Computed values

revTPSS run on orthorhombic YF3 in No. 62 finished: V/N = 12.1 Å3/atom; vs measured: volume = 11.95 Å³/atom (diffraction)
revPBE+D3 run on Ta3N5 in Cmcm (remark: without LO-TO splitting) finished: maximum zone-center phonon frequency (no LO-TO splitting) = 893 cm⁻¹; vs measured: Ta3N5 (orthorhombic Ta3N5, Cmcm): highest zone-centre phonon = 910 cm⁻¹ (film, 300 K, Raman spectroscopy)
B3LYP run on Ca2ZnSi2O7 in P-421m finished: V/N = 13.1 Å3/atom; vs measured: volume = 12.80 Å³/atom (diffraction)
HSE06+D3 run on full-Heusler Pd2TiSn finished: lattice constant a = 6.301 Å; vs measured: a = 6.335 Å (cubic MnCu2Al-type full Heusler, 300 K, powder XRD)
DFT-PBE run on La2ZrS5 in No. 62 finished: V/N = 22.2 Å3/atom; vs measured: volume = 21.71 Å³/atom (100 K, diffraction)
DFT (r2SCAN) run on HoPO4 in I41/amd (remark: the highest polar mode's) finished: zone-centre transverse optical phonon frequency = 1061 cm⁻¹
BEEF-vdW run on AuBe5-type ZrNi5 in F-43m finished: lattice constant a = 6.746 Å; vs measured: a = 6.72 Å
revTPSS run on strontianite (SrCO3) in No. 62 finished: V/N = 13.1 Å3/atom; vs measured: volume = 12.95 Å³/atom (diffraction)
MS2 run on Ni2SiO4 in No. 227 finished: spin magnetic moment of Ni = 1.64 Bohr magnetons; vs measured: Ni2SiO4 (Pnma): ordered moment = 2.03 μB (for Ni, 2 K, neutron powder diffraction)
B3LYP run on corundum-type Mg4Ta2O9 in P-3c1 finished: lattice constant a = 5.184 Å, lattice parameter c = 14.155 Å; vs measured: a = 5.161, c = 14.043 Å
DFT (r2SCAN) run on Eu2O2(SO4) in C2/c finished: spin magnetic moment of Eu = 6.00 Bohr magnetons, spin magnetic moment of O = 0.17 Bohr magnetons
AM05 run on YbPO4 in I41/amd finished: magnetization M = 0.17 Bohr magnetons per atom
revTPSS run on orthorhombic YFeO3 in Pnma finished: computed E_g = 0.85 eV; vs measured: band gap = 2.6 eV (n-type)
vdW-DF2 run on Pt5Se4 in P21/c finished: lattice constant a = 6.897 Å, b lattice parameter = 4.855 Å, lattice parameter c = 11.817 Å, beta = 101.82 degrees; vs measured: a = 6.584, b = 4.602, c = 11.1 Å (single crystal, X-ray diffraction, on the paper's own axes)
r2SCAN+rVV10 with independent particles and HSE06's gap, where absorption reaches 1 per μm run on LiBa4Ga5Se12 in P-421c, on the r2SCAN+rVV10 structure finished: computed optical gap = 3.00 eV
G₀W₀@HSE06 run on zircon-type YAsO4 in I41/amd, on the r2SCAN structure finished: computed E_g = 7.67 eV